DFT results

| Formula | Symmetry | System | experiment | Functional | Remark | Result |
|---|---|---|---|---|---|---|
| BiIn2SbTe6 | Pm, no. 6 | under biaxial strain of +1.5% in the (001) plane | - | r2SCAN+D3(BJ) | - | volume per atom 33.1 Å³/atom |
| SrPtZn2Ga | Imm2, no. 44 | - | - | r²SCAN | - | DOS near E_F (about ±0.2 eV) 0.423 states/eV per atom; orientationally averaged unscreened plasma frequency 5.311 eV; direction-averaged resistivity scaling figure of merit (ρ_0λ) 13.29 10⁻¹⁶ Ω m² |
| Ba2CaCl6 | P-62m | - | - | LDA | doubtful: it includes the strain energy of another functional's geometry | formation energy per atom -2.72 eV/atom |
| Ti3Rh2NiGaAl2 | Amm2 | - | - | r2SCAN+rVV10 | - | volume per atom 14.4 Å³/atom |
| CdZn3W4O16 | P2, no. 3 | under biaxial strain of -1% in the (100) plane | - | GGA-PBEsol | - | minimum optical phonon frequency ω_min at the Γ point (imaginary modes negative) 69.96 cm⁻¹; mean high-frequency relative permittivity 5.359; directionally averaged long-wavelength refractive index 2.315 |
| Mg4Ga2AsPN8 | Pm, no. 6 | - | - | r²SCAN | - | P–neighbour distance averaged over the 4 closest atoms 1.670 Å; As–neighbour distance averaged over the 4 closest atoms 1.798 Å |
| Ga3AlN3Sb | Cm, no. 8 | (001) in-plane biaxial strain of +2.4%, no out-of-plane cell relaxation | - | BEEF-vdW | - | DOS near E_F (about ±0.2 eV) 0.059 states/eV per atom; strain energy 12.87 meV atom⁻¹; mean in-plane stress σ_∥ (positive = tensile) 5.457 GPa |
| AuCuGa | P3m1 | - | - | GGA-PBEsol | - | volume per atom 14.7 Å³/atom |
| TiIrBi | F-43m | - | - | r²SCAN | - | orientationally averaged effective hole mass (harmonic average) 0.363 mₑ; polycrystalline shear modulus in the Voigt-Reuss-Hill approximation 52.10 GPa; E_VRH 140.2 GPa; C11 224.6 GPa; C12 115.5 GPa |
| 3R-tantalum disulfide | - | -1% [0001] uniaxial strain | - | HSE06+D3(BJ) | - | calculated bandgap 0.00 eV |
| HfTiHg | P4/nmm, no. 129 | - | - | PET-OMAD-S (machine-learned potential) | - | volume per atom 19.4 Å³/atom |
| TiO2 (titanium dioxide) | C2/m, no. 12 | - | TiO2 (anatase, I41/amd): band gap 3.2 eV (bulk value) | HSE | - | calculated bandgap 3.93 eV |
| Cs2Pt3Se4 | Fmmm, no. 69 | - | - | r²SCAN | - | volume per atom 29.9 Å³/atom |
| α-KHF2 | I4/mcm | - | - | HLE17 | - | calculated bandgap 9.42 eV |
| Tl3BiS4 | I4/mmm, no. 139 | - | - | GGA-PBEsol | - | compression modulus 54 GPa |
| Sc4CuRuAg4 | Cmmm | - | - | PET-OMat-S (machine-learned potential) | - | polycrystalline shear modulus in the Voigt-Reuss-Hill approximation 33.94 GPa; E_VRH 90.79 GPa; largest normal-mode wavenumber at the simulation cell's Brillouin-zone center 245.6 cm⁻¹; polycrystalline Poisson's ratio ν (Hill average) 0.338; polycrystalline longitudinal sound velocity 4.424 km/s; transverse elastic wave velocity in the polycrystal 2.191 km/s |
| BaSrAuGa | R3m | - | - | HSEsol | - | calculated bandgap 0.00 eV |
| CaPdZn | Imma | - | - | optPBE-vdW | doubtful: it includes the strain energy of another functional's geometry | formation energy per atom -0.62 eV/atom |
| Al3AsSb2 | Pmm2, no. 25 | - | - | HSE | - | calculated minimum direct band gap 1.339 eV |
| hexagonal lithium phosphide | - | P = 9 GPa | Li3P (P63/mmc) at ambient pressure: volume 14.63 Å³/atom (167 K, diffraction) | r²SCAN | - | volume per atom 12.4 Å³/atom |
| NiPtAs2 | P-3m1, no. 164 | - | - | r²SCAN | - | minimum optical phonon frequency ω_min at the Γ point (imaginary modes negative) 59.19 cm⁻¹ |
| NbCu2Al3 | P4/mmm | on the lattice of NbPd2Al3 | - | TM | - | DOS near E_F (about ±0.2 eV) 0.406 states/eV per atom |
| SrCaZnAs2 | Cmc2_1, no. 36 | under biaxial strain of +0.8% in the (100) plane | - | PET-OMAD-S (machine-learned potential) | without LO-TO splitting | top zone-centre optical mode 252 cm⁻¹ |
| BaNiBiO6 | P312, no. 149 | lattice parameters set to BaPtBiO6 values | - | HSE | doubtful: the run may have ended in a false, metastable or unconverged electronic or spin state | minimum optical phonon frequency ω_min at the Γ point (imaginary modes negative) -1537 cm⁻¹ |
| SrCaGe2Se4 | P2/m, no. 10 | under biaxial strain of -1.2% in the (001) plane | - | r²SCAN | - | distance from Ca to its farthest first-shell neighbor 2.979 Å; strain along the (001) plane normal 1.008 % |
| PtAgC4N4 | Cmcm, no. 63 | lattice parameters set to NiAgC4N4 values | - | mTASK | - | DOS near E_F (about ±0.4 eV) 0.267 states/eV per atom |
| Ti2Au3 | C2/m, no. 12 | - | - | r²SCAN | - | volume per atom 16.9 Å³/atom |
| NbTaW2Si2 | Fmm2 | - | - | GGA-PBEsol | - | minimum optical phonon frequency ω_min at the Γ point (imaginary modes negative) 104.9 cm⁻¹; λ_ep 0.732; mean free path of electrons at room temperature 2.627 nm |
| Ti2Ru | P4/mmm, no. 123 | - | - | r²SCAN | - | phonon resistivity ρ_ph perpendicular to c at room temperature 38.16 μΩ-cm; phonon contribution to the c-axis resistivity at room temperature 75.16 μΩ-cm; λ_ep 0.858; mean free path of electrons at room temperature 3.705 nm |
| YB2C2 | I4/mcm, no. 140 | - | - | PET-OMAD-S (machine-learned potential) | - | formation energy per atom -0.49 eV/atom |
| Li2SrPbAs2 | P-3m1, no. 164 | lattice parameters set to Li2SrPbSb2 values | - | GGA-PBEsol | - | calculated bandgap 0.15 eV |
| HfSn2Te6 | P-3m1, no. 164 | under biaxial strain of +1% in the (0001) plane | - | LDA | - | DOS near E_F (about ±0.2 eV) 0.381 states/eV per atom |